First-principles data

Calculations on AsNa$_3$Se$_4$ in I-43m, cubic with TASK yield a hole effective mass (harmonic mean over directions) of 0.865 m₀.

Calculations on ClCsO$_2$ in Cmcm, orthorhombic with MS1 yield a mean atomic volume of 24.6 Å³ per atom.

Calculations on AgNTi$_3$ in P6$_3$/mmc, hexagonal with DFT (PBEsol) yield an elastic constant C$_{33}$ of 299.9 GPa, an elastic constant C$_{44}$ of 56.60 GPa, a Voigt-Reuss-Hill Poisson ratio ν$_{VRH}$ of 0.279, a longitudinal sound velocity v$_l$ (polycrystalline) of 6.277 km/s, a transverse acoustic velocity v$_T$ in polycrystalline form of 3.473 km/s and a Debye temperature Θ$_D$ from the average sound velocity of 479.1 K.

With MS0, we obtain for RuTa$_2$ in P-3m1, trigonal a formation energy from the elements of -0.34 eV atom⁻¹.

With DFT (PBEsol), we obtain for TaHfMo2P4 in Amm2 (remark: without LO-TO splitting) a top zone-centre optical mode of 424 cm-1.

With PET-OMAD-S (machine-learned potential), we obtain for Al$_2$CuPd in P4/mmm, tetragonal a formation energy from the elements of -0.55 eV atom⁻¹.

With PET-OMat-S (machine-learned potential), we obtain for LaMoN$_2$ in P4/mmm, tetragonal a mean atomic volume of 14.4 Å³ per atom.

Calculations on BaPdY$_3$ in Pm-3m, cubic with DFT (PBEsol) (remark: without LO-TO splitting) yield a top zone-centre optical mode of 197 cm-1.

Calculations on Tl2Ga2S3Te in P3m1 with DFT-LDA yield a formation energy from the elements of -0.30 eV atom⁻¹.

With DFT (PBEsol), we obtain for HgLiNbPt in F-43m, cubic an electron effective mass m* of 2.50 m₀.

With rVV10, we obtain for ordered PtS$_{0.75}$Se$_{0.75}$Te$_{0.5}$ in P3m1, trigonal a lowest q = 0 optical phonon frequency ν$_{opt}$ (minus sign if imaginary) of 15.75 cm-1.

Calculations on Br$_2$CaCl$_4$SbTl in C2, monoclinic (-1.5% axial strain in the [001] direction) with MACE-MPA-0 (machine-learned potential) yield a strain energy per atom of 0.261 meV atom⁻¹ and a uniaxial stress (+ tensile, − compressive) of -0.150 GPa.

With HISS, we obtain for C$_4$SiTiW$_2$ in P3m1, trigonal a bulk modulus K of 239 GPa.

Calculations on Mg$_6$NiPd$_4$Pt in I4/mmm, tetragonal with MACE-MPA-0 (machine-learned potential) (remark: doubtful: it relaxed to a cell whose proportions differ from the given one's by over 8%) yield a lowest q = 0 optical phonon frequency ν$_{opt}$ (minus sign if imaginary) of 72.69 cm-1.

With DFT (r2SCAN), we obtain for AuHfPt$_2$ in I4/mmm, tetragonal a mean atomic volume of 16.7 Å³ per atom.

With hybrid DFT (HSE06), we obtain for K$_2$O$_5$P$_2$S in Imm2, orthorhombic a calculated E$_g$ of 5.48 eV.

With DFT (PBEsol), we obtain for As$_5$GaIn$_6$N$_2$ in R3m, rhombohedral a lowest q = 0 optical phonon frequency ν$_{opt}$ (minus sign if imaginary) of -47.24 cm-1.

With rMS-RPBEl, we obtain for AlTa in P2$_1$3, cubic (using the TaSi cell parameters) a calculated E$_g$ of 0.00 eV. Experimentally, unstrained AlTa (phase not stated) has a band gap of 0 eV (metallic, no gap).

With OFR2, we obtain for Pb3Ge5 in Pmm2 a D(E) averaged from about 0.2 eV below to about 0.2 eV above E$_F$ of 0.149 states/eV per atom.

Calculations on Hg$_2$Mg$_3$S$_6$Zn in P3m1, trigonal with DFT (r2SCAN) yield a lowest q = 0 optical phonon frequency ν$_{opt}$ (minus sign if imaginary) of 19.41 cm-1.

Calculations on C$_3$V$_2$Zr$_4$ in P31m, trigonal with DFT (r2SCAN) yield a density of 6.193 g/cc, a mean nearest-neighbour (NN) spacing of 2.140 Å, a lattice constant a of 5.509 Å, a c-axis length of 5.129 Å and an average Zr-site bond length (3 nearest neighbors) of 2.297 Å.

Calculations on Au$_2$Ba$_4$O$_6$S$_2$Sr in C2/m, monoclinic with DFT-LDA (remark: doubtful: it includes the strain energy of another functional's geometry) yield a formation energy from the elements of -2.00 eV atom⁻¹.

With hybrid DFT (HSE06), we obtain for Hf2Al in I4/mcm a lowest q = 0 optical phonon frequency ν$_{opt}$ (minus sign if imaginary) of 83.80 cm-1.

Calculations on CsCl-type iron monosilicide with PBEsol+DMFT yield a largest local d moment surviving at long times in the paramagnet of 0.117 μ_B, a highest instantaneous on-site magnetic moment of the d electrons of 1.552 μ_B and a quasiparticle mass enhancement of 1.295.

Calculations on ferroelectric lithium tantalate in R3c, rhombohedral (+1.5% axial strain in the [0001] direction) with DFT (r2SCAN) yield a strain energy per atom of 1.734 meV atom⁻¹ and a uniaxial stress (+ tensile, − compressive) of 3.539 GPa.

With DFT (r2SCAN), we obtain for GaAl2N3 in I4/mmm (-1.6% biaxial strain in the (001) plane) a strain energy per atom of 6.923 meV atom⁻¹ and a mean in-plane normal stress in the tension-positive convention of -8.172 GPa.

Calculations on nitrogen in P6$_3$/mmc, hexagonal (+4.5% axial strain in the [11-20] direction) with HSE06+D3 yield a lattice constant a of 3.657 Å, a density of 1.059 g/cc, a mean nearest-neighbour (NN) spacing of 1.102 Å, a minimum distance from N to its nearest neighbors of 1.102 Å, a maximum first-shell bond length around nitrogen of 1.102 Å and a mean transverse strain ε$_{trans}$ of -1.467 %. When unstrained N2 (P63/mmc) is measured, a = 4.05, c = 6.604 Å (45 K). When unstrained N2 (β, hexagonal, P63/mmc) is measured, the density is 0.995 g/cm³ (X-ray).

Calculations on TaWAl2 in Pm with DFT (r2SCAN) yield a D(E) averaged from about 0.2 eV below to about 0.2 eV above E$_F$ of 0.368 states/eV per atom, a mean Fermi speed of 5.566 10⁵ m/s, a polycrystalline shear modulus in the Voigt-Reuss-Hill approximation of 85.48 GPa, an isotropic Young's modulus in the Voigt–Reuss–Hill (VRH) scheme of 222.1 GPa, a ħω_p (directional average) of 4.663 eV and a direction-averaged ρλ of 14.57 10⁻¹⁶ Ω m².

Calculations on LaLu3Ag4O4 in I4mm with DFT (PBEsol) (remark: doubtful: the cell and its end members may not have kept one structure) yield a mixing enthalpy with respect to P4/nmm LaAgO and P4/nmm LuAgO of 9.026 meV atom⁻¹.

With r2SCAN+rVV10, we obtain for CrNbO$_6$Sr$_2$ in C2/m, monoclinic (+2% axial strain in the [010] direction) (remark: not the ground state) a net spin moment of 0.30 μB per atom.

Calculations on ordered Sn$_{0.5}$Ge$_{2.5}$Pb in R3m, rhombohedral with DFT (r2SCAN) (remark: without LO-TO splitting) yield a top zone-centre optical mode of 284 cm-1.

With DFT (PBEsol), we obtain for Li2CdSiSe4 in I-4 (-2.4% uniaxial strain along [100], other dimensions held) a lowest q = 0 optical phonon frequency ν$_{opt}$ (minus sign if imaginary) of 49.57 cm-1.